{"compound": "WSSe", "space_group": "P-6m2", "system": "Sb substituting for S, 1 in 8", "method": "GFN1-xTB (tight binding)", "theoretical largest energy gap near the Fermi level [eV]": 0.542, "theoretical energy separation between the highest filled and lowest empty states [eV]": 0.000, "experimental value": "WSSe (P3m1): optical gap = 1.84 eV (film, 1 layer, photoluminescence band centre)"}
{"compound": "rhombohedral In2GaAlO6", "space_group": "R3", "method": "revPBE", "theoretical largest energy gap near the Fermi level [eV]": 2.275, "theoretical energy separation between the highest filled and lowest empty states [eV]": 2.275}
{"compound": "baddeleyite (zirconia)", "method": "HSE06@PBE", "theoretical largest energy gap near the Fermi level [eV]": 5.540, "theoretical energy separation between the highest filled and lowest empty states [eV]": 5.540, "experimental value": "band gap = 5.5 eV"}
{"compound": "argutite (germanium dioxide)", "method": "optB88-vdW", "theoretical largest energy gap near the Fermi level [eV]": 1.521, "theoretical energy separation between the highest filled and lowest empty states [eV]": 1.521, "experimental value": "band gap = 4.68 eV (rutile, 10 K, optical absorption)"}
{"compound": "Ge2SSe3", "space_group": "C2", "system": "Br substituting for Se (site 1 of 2), under +2% of biaxial strain in the (100) plane ({001} on the underlying tetragonal axes), 1 in 18", "method": "HSE06@PBE", "theoretical largest energy gap near the Fermi level [eV]": 1.315, "theoretical energy separation between the highest filled and lowest empty states [eV]": 0.540, "net μ_spin per cell [μB]": 1.001, "max. atomic spin moment m_s [μB]": 0.075}
{"compound": "monoclinic Al6N5P", "space_group": "Cm", "system": "neutral Al monovacancy (site 1 of 6), cell size N_atoms = 36", "method": "HSE06@PBE", "remark": "doubtful", "theoretical largest energy gap near the Fermi level [eV]": 1.362}
{"compound": "perovskite barium stannate", "method": "LAK", "theoretical largest energy gap near the Fermi level [eV]": 2.024, "theoretical energy separation between the highest filled and lowest empty states [eV]": 2.024, "experimental value": "band gap = 3.1 eV (perovskite)"}
{"compound": "monoclinic Na6Cl5Br", "space_group": "P2/m", "method": "HSE06@PBE", "theoretical largest energy gap near the Fermi level [eV]": 5.999, "theoretical energy separation between the highest filled and lowest empty states [eV]": 5.999}
{"compound": "t-hafnium oxide", "system": "at a (001) biaxial strain of +0.75%", "method": "HSE06", "theoretical largest energy gap near the Fermi level [eV]": 6.200, "theoretical energy separation between the highest filled and lowest empty states [eV]": 6.200, "experimental value": "unstrained HfO2 (phase not stated): band gap = 5.68 eV (approximate value)"}
{"compound": "Ge3Si3N8", "space_group": "C2", "system": "neutral N vacancy (site 4 of 4), 28-atom cell", "method": "r²SCAN", "theoretical largest energy gap near the Fermi level [eV]": 1.162, "theoretical energy separation between the highest filled and lowest empty states [eV]": 0.363}
{"compound": "trigonal GaAlAs2", "space_group": "P3m1", "system": "neutral Al monovacancy (site 1 of 2), biaxial ε_∥ = +2.4% on (0001), 32 atoms/cell", "method": "HSE06", "theoretical largest energy gap near the Fermi level [eV]": 0.768, "theoretical energy separation between the highest filled and lowest empty states [eV]": 0.000}
{"compound": "delafossite copper aluminum oxide", "space_group": "R-3m", "method": "LDA", "theoretical largest energy gap near the Fermi level [eV]": 2.157, "theoretical energy separation between the highest filled and lowest empty states [eV]": 2.157}
{"compound": "2H-tungsten ditelluride", "system": "neutral Li interstitial, cell size N_atoms = 24", "method": "r²SCAN", "theoretical largest energy gap near the Fermi level [eV]": 0.665, "theoretical energy separation between the highest filled and lowest empty states [eV]": 0.000, "experimental value": "WTe2 (1T', 6-layer polytype): band gap = 0.06 eV (quantum spin Hall monolayer on bilayer graphene/6H-SiC, ARPES)"}
{"compound": "monoclinic Pb3SSe2", "space_group": "C2/m", "system": "Ga incorporated on the Pb sublattice (site 2 of 2), 1-in-15 replacement", "method": "r²SCAN", "theoretical largest energy gap near the Fermi level [eV]": 0.462, "theoretical energy separation between the highest filled and lowest empty states [eV]": 0.000}
{"compound": "rhombohedral GeSi3", "space_group": "R3m", "system": "Ga incorporated on the Si sublattice (next to 4 Si), biaxial ε_∥ = +1% in (0001) ({111} in cubic indices), 8.33% Ga", "method": "r²SCAN", "theoretical largest energy gap near the Fermi level [eV]": 0.410, "theoretical energy separation between the highest filled and lowest empty states [eV]": 0.000}
{"compound": "orthorhombic MgSnGeO5", "space_group": "Amm2", "method": "HSE06", "theoretical largest energy gap near the Fermi level [eV]": 3.680, "theoretical energy separation between the highest filled and lowest empty states [eV]": 3.680}
{"compound": "rhombohedral TiSi4C5", "space_group": "R3m", "system": "neutral Si monovacancy (site 1 of 4), cell size N_atoms = 40", "method": "HSEsol", "theoretical largest energy gap near the Fermi level [eV]": 1.316, "theoretical energy separation between the highest filled and lowest empty states [eV]": 1.316}
{"compound": "Pb2ZrTiO6", "space_group": "Pmm2", "system": "N substituting for O (next to 2 Zr), 8.33% N", "method": "r2SCANh", "theoretical largest energy gap near the Fermi level [eV]": 1.476, "theoretical energy separation between the highest filled and lowest empty states [eV]": 0.831, "net μ_spin per cell [μB]": 1, "max. atomic spin moment m_s [μB]": 0.524}
{"compound": "CaC2-type barium peroxide", "system": "Sr incorporated on the Ba sublattice, 1-in-8 replacement", "method": "PBE0@PBE", "theoretical largest energy gap near the Fermi level [eV]": 4.817, "theoretical energy separation between the highest filled and lowest empty states [eV]": 4.817}
{"compound": "BaSrLiReO6", "space_group": "F-43m", "system": "Tc substituting for Re, 1 in 4", "method": "AM05", "theoretical largest energy gap near the Fermi level [eV]": 1.390, "theoretical energy separation between the highest filled and lowest empty states [eV]": 1.390}
{"compound": "trigonal GaAlB4N6", "space_group": "P3m1", "system": "neutral antisite Al on the Ga sublattice, cell size N_atoms = 48", "method": "HSE06@PBE", "theoretical largest energy gap near the Fermi level [eV]": 4.702, "theoretical energy separation between the highest filled and lowest empty states [eV]": 4.702}
{"compound": "orthorhombic Cs3RbCl4", "space_group": "Cmmm", "system": "neutral Cl self-interstitial, cell size N_atoms = 32", "method": "LDA", "theoretical largest energy gap near the Fermi level [eV]": 3.003, "theoretical energy separation between the highest filled and lowest empty states [eV]": 0.551}
{"compound": "monoclinic Cd3SSe2", "space_group": "Cm", "system": "neutral Se monovacancy (site 3 of 4), cell size N_atoms = 36", "method": "PBEsol", "theoretical largest energy gap near the Fermi level [eV]": 1.271, "theoretical energy separation between the highest filled and lowest empty states [eV]": 1.271}
{"compound": "CsSbS2", "space_group": "P21/c", "system": "Cl substituting for S (6-fold site), 12.5% Cl", "method": "HSE06@PBE", "remark": "doubtful", "theoretical largest energy gap near the Fermi level [eV]": 1.200}